Calculated properties

CrFeCsO4 (P6_3, hexagonal) | DFT-r2SCAN | calculated least direct gap: 0.63 eV
dolomite-type MgSnB2O6 | DFT-HSE06 | calculated least direct gap: 6.00 eV | calculated band gap with spin-orbit coupling: 5.90 eV | density: 4.51 g/cm³ | energy above competing phases: -6 meV/atom
InZn2AgTe4 (I-4, tetragonal) | DFT-HSE06 | calculated least direct gap: 1.34 eV
Au3BiS3 (R3c, rhombohedral) | DFT-HSE06 | calculated least direct gap: 2.14 eV
La2SrLiAsS3 (Pmn2_1, orthorhombic) | DFT-HSE06 | calculated least direct gap: 0.94 eV
elpasolite AlKCs2F6 (Fm-3m, cubic) | DFT-HSE06 | calculated least direct gap: 9.20 eV
B3O3N (R32) | DFT-HSE06 | calculated least direct gap: 5.99 eV
Al2BiYO6 (Pmc2_1, orthorhombic) | DFT-HSE06 | calculated least direct gap: 4.81 eV
La2ZnTiO6 (C2/m) | DFT-HSE06 | calculated least direct gap: 4.86 eV | density: 6.59 g/cm³ | energy above competing phases: 36 meV/atom; vs observed: La2ZnTiO6 (P21/c): band gap = 3.9 eV (powder, diffuse reflectance)
TaZnLaSrO6 (F-43m, cubic) | DFT-HSE06 | calculated least direct gap: 5.27 eV
CaFeO3H (P-3m1, trigonal) | r2SCAN+rVV10 | calculated least direct gap: 1.27 eV
Ra4SrO5 (R-3m) | DFT-HSE06 | calculated least direct gap: 3.25 eV | calculated band gap with spin-orbit coupling: 3.10 eV | density: 8.09 g/cm³ | energy above competing phases: 31 meV/atom
γ-gallium selenide | DFT-HSE06 | calculated least direct gap: 1.98 eV; vs observed: band gap = 2.0 eV
KMnSe2O8 (P-1, triclinic) | DFT-r2SCAN | calculated least direct gap: 1.27 eV
Pm6O10 (C2/m, monoclinic) | DFT-HSE06 (remark: 4f levels left out) | calculated least direct gap: 5.10 eV
HfCaLi6O6 (R3, rhombohedral) | DFT-HSE06 | calculated least direct gap: 6.74 eV
barium hexafluorohafnate (R-3, rhombohedral) | DFT-HSE06 | calculated least direct gap: 9.45 eV | density: 5.75 g/cm³ | energy above competing phases: 17 meV/atom
NaAgF4 (I4/mcm) | DFT-PBEsol | calculated least direct gap: 1.57 eV
P2O2F4 (P2_1, monoclinic) | DFT-HSE06 | calculated least direct gap: 7.29 eV
GaHgCuSe3 (C222_1, orthorhombic) | DFT-HSE06 | calculated least direct gap: 0.67 eV
RbFeTi2O6 (Cmcm) | DFT-r2SCAN | calculated least direct gap: 2.05 eV
MoVKO6 (Cm, monoclinic) | DFT-HSE06 | calculated least direct gap: 4.31 eV
antimony(III) telluride (C2/m, monoclinic) | DFT-HSE06 | calculated least direct gap: 0.66 eV
manganese oxyhydroxide (C2/c, monoclinic) | r2SCAN+U | calculated least direct gap: 1.74 eV